At the DFT (LDA) level, cubic zirconium(III) nitride (at 10 GPa) (remark: without LO-TO splitting) shows a highest optical phonon frequency at Γ of 547 cm-1.
According to DFT-PBEsol, AlB2-type vanadium diboride (+1.5% uniaxial strain along [11-20], other dimensions held) (remark: without LO-TO splitting) has a highest optical phonon frequency at Γ of 929 cm-1.
At the PBE+D3(BJ) level, beta-Sn (I41/amd) (at 3 GPa) (remark: without LO-TO splitting) shows a highest optical phonon frequency at Γ of 144 cm-1. Experimentally, Sn (β-Sn, I41/amd) has a highest zone-centre phonon of 126.6 cm⁻¹ (Γ5 mode, zero-pressure value of fit to pressure data, Raman spectroscopy).
According to PET-OMat-S (machine-learned potential), Ga$_{2}$AgTi (I$\bar{4}$m2) (remark: without LO-TO splitting) has a highest optical phonon frequency at Γ of 227 cm-1.
At the DFT-PBEsol level, beta-HGaO$_{2}$ (Pmn2$_{1}$) (remark: without LO-TO splitting) shows a highest optical phonon frequency at Γ of 2075 cm-1.
According to PET-OMAD-S (machine-learned potential), defect chalcopyrite cadmium gallium sulfide (I$\bar{4}$) (at 1.5 GPa) (remark: without LO-TO splitting) has a highest optical phonon frequency at Γ of 367 cm-1. As measured, CdGa2S4 (I-4) at ambient pressure has a highest zone-centre phonon of 363 cm⁻¹ (single crystal, room-temperature Raman).
At the DFT-PBEsol level, MoHfCP (P3m1) (remark: without LO-TO splitting) shows a highest optical phonon frequency at Γ of 599 cm-1.
At the DFT-PBEsol level, ZnBa$_{2}$N$_{2}$ (I4/mmm) (remark: without LO-TO splitting) shows a highest optical phonon frequency at Γ of 644 cm-1.
At the DFT-PBEsol level, VWSi4 (P4/mmm) (remark: without LO-TO splitting) shows a highest optical phonon frequency at Γ of 435 cm-1.
At the DFT (r2SCAN) level, rock salt scandium(III) nitride (remark: without LO-TO splitting) shows a highest optical phonon frequency at Γ of 301 cm-1. Experimentally, ScN (Fm-3m) has a highest zone-centre phonon of 340.7 cm⁻¹ (film, spectroscopic ellipsometry).
According to DFT-PBEsol, SnAuCd (P6$_{3}$/mmc) (remark: without LO-TO splitting) has a highest optical phonon frequency at Γ of 149 cm-1.
According to DFT-PBEsol, ZnCdSSe (P3m1) (remark: without LO-TO splitting) has a highest optical phonon frequency at Γ of 298 cm-1.
At the PET-OMAD-S (machine-learned potential) level, cobalt sulfoantimonide (P2$_{1}$3) (remark: without LO-TO splitting) shows a highest optical phonon frequency at Γ of 345 cm-1.
According to DFT-PBEsol, hcp yttrium (P6$_{3}$/mmc) (+1.5% biaxial strain in the (0001) plane) (remark: without LO-TO splitting) has a highest optical phonon frequency at Γ of 160 cm-1.
At the DFT-PBEsol level, GaCu2 (I4/mmm) (remark: without LO-TO splitting) shows a highest optical phonon frequency at Γ of 199 cm-1.
According to DFT (LDA), hcp Cd (P63/mmc) (remark: without LO-TO splitting) has a highest optical phonon frequency at Γ of 125 cm-1.